Calculated properties

## tetragonal LaPdInGa₂ (I-4m2)
BEEF-vdW results
formation enthalpy: -0.6 eV per atom

## V4AgCuC2 (P-6m2)
SCAN results
remark: doubtful: it includes the strain energy of another functional's geometry
formation enthalpy: -0.3 eV per atom

## tetragonal Ti₄PtPd (P4/mmm)
AM05 results
formation enthalpy: -0.6 eV per atom

## orthorhombic Nb₃TiC₄ (Cmmm)
MACE-MPA-0 (machine-learned potential) results
formation enthalpy: -0.7 eV per atom

## LaRuZn (P-6m2)
OFR2 results
formation enthalpy: -0.2 eV per atom

## GaN
r2SCAN meta-GGA results
formation enthalpy: -0.7 eV per atom
lab value: formation enthalpy -130 kJ/mol, or -0.67 eV per atom (a quantity whose measured values have been debated)

## BeZnI2Br2 (C2)
r2SCAN+D3(BJ) results
formation enthalpy: -1.1 eV per atom

## monoclinic ordered K₀.₅Na₀.₅InIBr (P2/m)
HSE06 hybrid DFT results
formation enthalpy: -1.2 eV per atom

## monoclinic ordered Mg₀.₅Cd₀.₂₅Hg₀.₂₅S₀.₇₅Se₀.₂₅ (Pm)
MACE-MPA-0 (machine-learned potential) results
formation enthalpy: -0.9 eV per atom

## Sr3Hf2PbO9 (P-3m1)
r2SCAN meta-GGA results
formation enthalpy: -3.0 eV per atom

## orthorhombic NbTi₃C₄ (Pmmm)
DFT-LDA results
remark: doubtful: it includes the strain energy of another functional's geometry
formation enthalpy: -0.9 eV per atom

## rhombohedral RbNa₄AuP₂ (R-3m)
SCAN+rVV10 results
formation enthalpy: -0.6 eV per atom

## Ca2In4S5O3 (Cm)
HSE06 hybrid DFT results
remark: doubtful: it includes the strain energy of another functional's geometry
formation enthalpy: -1.4 eV per atom

## rhombohedral InBSb₂ (R3m)
MS-PBEl results
formation enthalpy: 0.3 eV per atom

## tetragonal Y₂AuO₂ (I4/mmm)
HSE06 hybrid DFT results
remark: doubtful: it includes the strain energy of another functional's geometry
formation enthalpy: -2.7 eV per atom

## trigonal Cu₂GaAl₂ (P-3m1)
DFT-LDA results
formation enthalpy: -0.1 eV per atom

## defect chalcopyrite ZnGa2Se4 (I-4)
PET-OMAD-S (machine-learned potential) results
formation enthalpy: -0.6 eV per atom

## trigonal ordered TiSSe₀.₅Te₀.₅ (P3m1)
r2SCAN meta-GGA results
remark: doubtful: it includes the strain energy of another functional's geometry
formation enthalpy: -1.3 eV per atom

## TiAgZnAl (Pmmm)
BLYP results
formation enthalpy: -0.2 eV per atom

## AlB2-type TiB₂ (P6/mmm)
rSCAN results
formation enthalpy: -1.1 eV per atom
lab value: formation enthalpy -324.1 kJ/mol (hexagonal)

## Ba3BN3 (P4/mmm)
PET-MAD-S 1.6 (machine-learned potential) results
formation enthalpy: -1.1 eV per atom

## orthorhombic ordered Mg₀.₇₅Hg₀.₂₅Te (Cmmm)
r2SCAN meta-GGA results
formation enthalpy: -0.7 eV per atom

## monoclinic La₃YSb₂Se₂ (Pm)
GGA-PBEsol results
formation enthalpy: -1.6 eV per atom

## trigonal NiRu₃Cu₈ (P-3m1)
PET-OMat-S (machine-learned potential) results
formation enthalpy: 0.2 eV per atom

## tetragonal NaBaNb₂O₆ (P4/mmm)
GGA-PBEsol results
formation enthalpy: -2.8 eV per atom

## scheelite-type PbMoO₄
r2SCAN+rVV10 results
formation enthalpy: -2.0 eV per atom
lab value: formation enthalpy -1051.9 kJ/mol (wulfenite, 298.15 K)

## tetragonal Sc₂PtAg (P4/mmm)
SCAN results
formation enthalpy: -1.0 eV per atom

## monoclinic SrH₄O₂BrCl (Cm)
GGA-PBEsol results
formation enthalpy: -1.5 eV per atom

## Ca2PdSe (R-3m)
GGA-PBEsol results
formation enthalpy: -1.2 eV per atom

## hexagonal ZnO (P6₃/m)
DFT-LDA results
remark: doubtful: it includes the strain energy of another functional's geometry
formation enthalpy: -1.6 eV per atom
lab value: ZnO (wurtzite, P63mc): formation enthalpy -350.5 kJ/mol (298.15 K)

## orthorhombic Hf₄C₃O (Cmmm)
r2SCAN meta-GGA results
formation enthalpy: -1.6 eV per atom

## trigonal CoNiCu (P3m1)
optB88-vdW results
formation enthalpy: 0.1 eV per atom